1. BiIn2Br in P-6m2, No. 187: MS2 (remark: doubtful: it includes the strain energy of another functional's geometry) formation enthalpy -0.15 eV per atom
2. ordered Ga0.5Al0.5As in Pmc2_1, No. 26: DFT (LDA) theoretical direct band gap 0.982 eV
3. ordered In0.5Al0.5N in P3m1, No. 156, under biaxial strain of +0.5% in the (0001) plane: HSE06@PBE theoretical direct band gap 2.061 eV [lab value: In0.5Al0.5N (alloy, wurtzite, P63mc): optical gap 2.56 eV (film, sputtered on sapphire, degenerate n-type 10^20-10^21 cm-3, Burstein-Moss shifted)]
4. Nb2CSi in Pmmn, No. 59, under 8 GPa pressure: MS2 near-Fermi-level density of states (DOS, window half-width ≈ 0.2 eV) 0.507 states/eV per atom
5. SiWO4 in Cmmm: RPBE theoretical electronic band gap 0.00 eV
6. Al3GaIn2As6 in P3m1, No. 156: PET-OMat-S (machine-learned potential) C44 27.90 GPa, ν_VRH 0.265, estimated Vickers hardness (empirical correlation) 4.916 GPa, polycrystalline P-wave velocity 4.755 km/s, aggregate shear-wave velocity VS 2.690 km/s, θD^el 302.5 K
7. CuO, two-dimensional structure, uniaxially strained in-plane by -1.2%, normal to a shortest lattice vector: DFT-PBEsol electron work function 4.95 eV
8. NbAlO4 in P-4m2, No. 115: MACE-MPA-0+D3(BJ) (machine-learned potential) cell volume per atom 10.0 Å3/atom
9. ordered CuIn0.5Ga0.5Se2 in I-4, No. 82, uniaxial strain ∥ [001]: +1.5%: DFT-PBEsol cell volume per atom 23.0 Å3/atom
10. VNbHf2O8 in Cmm2, No. 35: DFT-PBEsol cell volume per atom 11.6 Å3/atom
11. wurtzite AlSb, +3% shear, axes [11-20] and [0001]: DFT-PBE (remark: doubtful) average high-frequency dielectric constant 11.83 [lab value: unstrained AlSb (cubic, F-43m): electronic permittivity 10.2]
12. Zn3InAlO6 in R3m, -2% biaxial strain in the (0001) plane: DFT (r2SCAN) theoretical electronic band gap 1.69 eV
13. Al2ScLaO6 in P4/mmm, No. 123: DFT-PBE cell volume per atom 10.4 Å3/atom
14. Zn2CdSe3 in P3m1, No. 156: GLLB-SC me* 0.11 mₑ
15. rutile MgF2 in P4_2/mnm, No. 136: DFT-PBE lowest optical phonon frequency at Γ (imaginary shown as negative) 88.59 cm⁻¹, average high-frequency dielectric constant 1.971 [lab value: electronic permittivity 1.91 (rutile)]
16. Mn3CrO8 in C2/m, No. 12: DFT-PBE formation enthalpy -1.75 eV per atom
17. ordered Si0.75Ge0.25 in P3m1, No. 156, under 1.5 GPa pressure: DFT-PBEsol theoretical direct band gap 0.686 eV
18. ordered ScVGe0.5Si0.5 in P4mm, No. 99, uniaxial strain ∥ [100]: +2%: DFT-PBE near-Fermi-level density of states (DOS, window half-width ≈ 0.2 eV) 0.899 states/eV per atom, spin polarisation of the electronic states near the Fermi level 3.07 %, largest atomic spin magnetic moment 0.155 Bohr magnetons, strain energy Es -0.291 meV atom⁻¹, uniaxial stress (+ tensile, − compressive) -0.459 GPa
19. Ti5NbC2N2 in C2, No. 5: GFN1-xTB (tight binding) shear modulus (VRH average) 97.98 GPa, Young's modulus (Voigt–Reuss–Hill average) 254.9 GPa, ν_VRH 0.301, polycrystalline P-wave velocity 7.565 km/s, aggregate shear-wave velocity VS 4.038 km/s, θD^el 611.0 K
20. Li3OCl in Pm-3m, +2.25% biaxial strain in the (111) plane, other dimensions held: GW (G0W0 from PBE) theoretical direct band gap 7.091 eV
21. B4As3Sb in Cm, No. 8, under biaxial strain of -1% in the (001) plane: PET-MAD-S 1.6 (machine-learned potential) strain energy Es 2.597 meV atom⁻¹, average in-plane stress (σxx + σyy)/2 (tensile > 0) -2.921 GPa
22. CdPd2Ca in Fm-3m, No. 225: DFT-PBEsol cell volume per atom 18.4 Å3/atom
23. Al2AsSb in P3m1: WC cell volume per atom 25.9 Å3/atom
24. VHfN2 in P-3m1, No. 164: PET-OMat-S (machine-learned potential) C44 135.5 GPa, ν_VRH 0.259, polycrystalline P-wave velocity 6.409 km/s, aggregate shear-wave velocity VS 3.655 km/s, θD^el 549.6 K
25. ordered NbMoGe0.5Si3.5 in P4mm, No. 99: LAK near-Fermi-level density of states (DOS, window half-width ≈ 0.4 eV) 0.237 states/eV per atom
26. CdSn4S5 in I-4m2, No. 119: hybrid DFT (HSE06) (remark: doubtful: so small a gap may close between the k-points) theoretical electronic band gap 0.02 eV
27. CdCl2 in Pbcn, No. 60: DFT-PBEsol relative total energy (Pnnm phase taken as zero) 3.25 meV atom⁻¹
28. cubic perovskite SrNbO3 in Pm-3m, -1.2% biaxial strain in the (001) plane: DFT-PBEsol cell volume per atom 12.9 Å3/atom [lab value: unstrained SrNbO3 (Pnma): volume 13.07 Å³/atom (diffraction)]
29. AgRu2Ta in Fm-3m, No. 225: LDA+SOC near-Fermi-level density of states (DOS, window half-width ≈ 0.2 eV) 1.292 states/eV per atom, average Fermi velocity 3.018 10⁵ m/s
30. Ca6AuIn in C2/m: r²SCAN+rVV10 near-Fermi-level density of states (DOS, window half-width ≈ 0.2 eV) 0.941 states/eV per atom
31. Zn3PAs in Cmme, No. 67: DFT (r2SCAN) first-shell P bond distance (max.) 2.456 Å
32. Mn4BaSb12 in Im-3, No. 204: DFT-PBE largest atomic spin magnetic moment 1.870 Bohr magnetons